{"compound": "Ga2CS", "space_group": "R3m", "system": "(11-20) surface, 3.5 Å film", "method": "PBE", "E_vac − E_VBM [eV]": 5.4}
{"compound": "FeNbO4 (iron orthoniobate)", "space_group": "No. 65", "system": "(010) facet, 10.1 Å thick film", "method": "PBEsol", "remark": "not the ground state", "average nearest-neighbor distance ⟨dNN⟩ [angstrom]": 1.958, "z_max − z_min of the slab's atomic positions [angstrom]": 9.209, "minimum distance between any two atoms [angstrom]": 1.915}
{"compound": "TaSbO5", "space_group": "No. 6", "system": "nitrogen on the oxygen site (next to 2 Sb), 1 in every 20 substituted", "method": "r²SCAN", "remark": "doubtful: it includes the strain energy of another functional's geometry", "ΔE_sub [eV]": 4.6}
{"compound": "Ti2CN", "space_group": "No. 166", "system": "neutral vacancy on the nitrogen sublattice, 28-site supercell, all Δμ = 0 relative to the elemental phases", "method": "PBE", "remark": "doubtful: it includes the strain energy of another functional's geometry", "formation energy E_f [eV]": 2.3}
{"compound": "NaZnAs", "space_group": "No. 129", "system": "neutral sodium-on-arsenic antisite, biaxial ε∥ = +2.25% on (001), 24 atoms/cell", "method": "LDA", "net spin magnetisation per cell [Bohr magnetons]": 0.000, "maximum atom-resolved spin moment [Bohr magnetons]": 0.000}
{"compound": "PtTe", "system": "(10-10) film, about 7 Å thick, with S for the outermost Te", "method": "PBEsol", "DOS within ~0.2 eV of EF [states/eV per atom]": 0.615}
{"compound": "B6N3AsP2", "space_group": "No. 157", "method": "AM05", "remark": "doubtful: it includes the strain energy of another functional's geometry", "enthalpy of mixing ΔH_mix from the P3m1 end members B2NP and B2NAs [meV/atom]": -0.723}
{"compound": "AlP (aluminium phosphide)", "space_group": "No. 205", "method": "RPBE", "calculated largest Eg near the Fermi energy [eV]": 1.198, "calculated E_gap (HOMO-LUMO) [eV]": 1.198, "experiment": "AlP (zincblende, F-43m): band gap = 2.43 eV (300 K, indirect)"}
{"compound": "TiGeO4", "space_group": "Cmmm", "method": "r²SCAN", "orientationally averaged electronic relative permittivity εr,∞": 5.380, "directionally averaged long-wavelength refractive index": 2.319}
{"compound": "GeBiSbSe4", "system": "sheet", "method": "HSE06", "remark": "doubtful", "CBM depth below vacuum [eV]": 4.7}
{"compound": "MgZnO2", "space_group": "R-3m", "method": "rSCAN", "remark": "doubtful: it includes the strain energy of another functional's geometry", "ΔHf [eV/atom]": -2.3}
{"compound": "B-type yttria", "system": "nitrogen on the oxygen site (site 5 of 5), 1 in every 18 substituted", "method": "HSEsol", "calculated largest Eg near the Fermi energy [eV]": 2.752, "calculated E_gap (HOMO-LUMO) [eV]": 1.932, "net spin magnetisation per cell [Bohr magnetons]": 1, "maximum atom-resolved spin moment [Bohr magnetons]": 0.737, "experiment": "undoped Y2O3 (Ia-3): optical gap = 5.61 eV (polycrystal, Tauc analysis of the UV absorption edge)"}